Simulation summary

Formula; Space group; Functional; Remark; Result; experiment
TiSi6(BH4)4F24; C2; HSE06 hybrid DFT; -; calculated direct band gap 4.95 eV; -
V₃F₁₄; #14; HSE06 hybrid DFT; -; calculated direct band gap 2.81 eV; -
NbTe₂Br₂; #12; r2SCAN+D4; -; calculated direct band gap 0.45 eV; -
SnHgCs₂S₄; #14; HSE06 hybrid DFT; -; calculated direct band gap 3.07 eV; -
ThCo₂Nd₂SrO₈; #123; HSE06 hybrid DFT; 4f levels left out; calculated direct band gap 3.19 eV; -
kesterite ZnAg₂SiS₄; -; HSE06 hybrid DFT; -; "calculated direct band gap 2.98 eV; calculated fundamental gap including spin–orbit effects 2.82 eV"; "ZnAg2SiS4 (Pc): optical gap = 3.28 eV; ZnAg2SiS4 (monoclinic, Pc): band gap = 3.28 eV (direct)"
chalcopyrite ZnGeP2; I-42d; HSE06 hybrid DFT; -; "calculated direct band gap 2.04 eV; calculated fundamental gap including spin–orbit effects 1.87 eV"; smallest direct gap = 2.34 eV (chalcopyrite, 298 K, at Gamma), band gap = 2.2 eV (chalcopyrite, 298 K)
gallium selenide; #190; HSE06 hybrid DFT; -; "calculated direct band gap 2.07 eV; calculated fundamental gap including spin–orbit effects 2.04 eV"; "GaSe (phase not stated): smallest direct gap = 2.11 eV (77 K, at zone centre, electroreflectance); GaSe (ε): band gap = 2.0 eV (298 K, direct)"
Ti₂Ba₄Rb₂O₉; #87; HSE06 hybrid DFT; -; calculated direct band gap 4.81 eV; -
ordered Mg₀.₅Zn₀.₅S; #160; HSE06 hybrid DFT; -; "calculated direct band gap 3.58 eV; crystal density 2.99 g/cm3"; -
yttrium molybdate; #167; HSE06 hybrid DFT; -; calculated direct band gap 5.52 eV; -
GaBaKTeO₆; #216; HSE06 hybrid DFT; -; calculated direct band gap 1.20 eV; -
Cr₂Bi₄Ca₃O₁₉; #148; HSE06 hybrid DFT; -; "calculated direct band gap 2.84 eV; calculated fundamental gap including spin–orbit effects 2.86 eV"; -
tantalum borate; #88; HSE06 hybrid DFT; -; "calculated direct band gap 4.91 eV; calculated fundamental gap including spin–orbit effects 4.72 eV"; -
CaGeN₂; #122; r2SCAN meta-GGA; -; calculated direct band gap 3.34 eV; -
magnesium selenite; #15; HSE06 hybrid DFT; -; calculated direct band gap 5.60 eV; -
GaFeSiO₅; #62; HSE06 hybrid DFT; -; calculated direct band gap 3.98 eV; -
Na₂SiTeSe₂; #36; HSE06 hybrid DFT; -; "calculated direct band gap 2.92 eV; calculated fundamental gap including spin–orbit effects 2.77 eV"; -
RhEr₂K₃S₆; #12; HSE06 hybrid DFT; 4f levels left out; "calculated direct band gap 2.96 eV; calculated fundamental gap including spin–orbit effects 2.81 eV"; -
Sb₂Te₂S; #166; HSE06 hybrid DFT; -; calculated direct band gap 0.50 eV; -
ordered SrMg₀.₅Zn₀.₅SbF; #115; HSE06 hybrid DFT; -; "calculated direct band gap 1.63 eV; calculated fundamental gap including spin–orbit effects 1.41 eV"; -
RbAgCuTaS4; Ama2; HSE06 hybrid DFT; -; "calculated direct band gap 3.02 eV; calculated fundamental gap including spin–orbit effects 3.00 eV"; -
ZnAl2Te4; I-4; HSE06 hybrid DFT; -; calculated direct band gap 2.56 eV; -
BiAsO₃; #2; HSE06 hybrid DFT; -; "calculated direct band gap 3.51 eV; calculated fundamental gap including spin–orbit effects 3.22 eV"; -
Na₃KSiO₄; #2; HSE06 hybrid DFT; -; calculated direct band gap 5.17 eV; -
BePb₂Si₂O₇; #113; HSE06 hybrid DFT; -; calculated direct band gap 4.76 eV; -
AlGaBeO₄; #62; HSE06 hybrid DFT; -; "calculated direct band gap 6.52 eV; calculated fundamental gap including spin–orbit effects 6.52 eV"; -
InPtThLi; #216; HSE06 hybrid DFT; -; "calculated direct band gap 1.02 eV; calculated fundamental gap including spin–orbit effects 0.64 eV"; -
WSr₃N₄; #31; r2SCANh; -; "calculated direct band gap 3.23 eV; calculated fundamental gap including spin–orbit effects 3.09 eV; crystal density 5.40 g/cm3; energy above the convex hull of competing phases 50 meV/atom"; -
La4Ti3O12; P21/c; r2SCANh; -; "calculated direct band gap 4.24 eV; crystal density 5.95 g/cm3; energy above the convex hull of competing phases 52 meV/atom"; La4Ti3O12 (R-3): band gap = 3.9 eV (powder, diffuse reflectance)
CaYAlTiO6; P21; HSE06 hybrid DFT; -; "calculated direct band gap 5.10 eV; calculated fundamental gap including spin–orbit effects 5.08 eV"; -
ordered CsBa₀.₅Ca₀.₅H₃; #225; HSE06 hybrid DFT; -; "calculated direct band gap 3.65 eV; calculated fundamental gap including spin–orbit effects 3.64 eV"; -